[r²SCAN] CaRh2Ge2 in I4/mmm, #139: phonon-limited resistivity at 300 K = 13.1 μΩ cm
[r²SCAN] ZrInAl2 in I-4m2, #119: phonon-limited resistivity at 300 K = 11.2 μΩ cm
[r²SCAN] Cd3Zr in P4/mmm, #123: phonon-limited resistivity at 300 K = 12.7 μΩ cm
[r²SCAN] Ta3Cu2 in I4/mmm: phonon-limited resistivity at 300 K = 23.7 μΩ cm
[r²SCAN] PdCu3 in I4/mmm: phonon-limited resistivity at 300 K = 2.2 μΩ cm
[r²SCAN] CoPdO2 in R-3m, on the lattice of RhPdO2: phonon-limited resistivity at 300 K = 17.4 μΩ cm; vs experiment: unstrained CoPdO2 (delafossite, R-3m): resistivity = 2 μΩ cm (in the basal plane, 298 K)
[GGA-PBEsol] MgYScIn in F-43m, #216: phonon-limited resistivity at 300 K = 34.3 μΩ cm
[r²SCAN] Mg2RhAl3 in P6_3/mmc, #194: phonon-limited resistivity at 300 K = 19.2 μΩ cm
[r²SCAN] FeB-type TiSi in Pnma, #62, +1% biaxial strain in the (001) plane, other dimensions held: phonon-limited resistivity at 300 K = 22.5 μΩ cm; vs experiment: unstrained TiSi (orthorhombic, Pnma): resistivity = 63 μΩ cm
[r²SCAN] TiCuGe in P4/nmm, on the lattice of ZrCuGe: phonon-limited resistivity at 300 K = 27.4 μΩ cm
[GGA-PBEsol] SrMgTiPt2 in I-4m2, #119: phonon-limited resistivity at 300 K = 54.7 μΩ cm
[r²SCAN] tetragonal Pt2Si: phonon-limited resistivity at 300 K = 4.2 μΩ cm; vs experiment: Pt2Si (I4/mmm): resistivity = 35.2 μΩ cm (film, 295 K, four-point probe)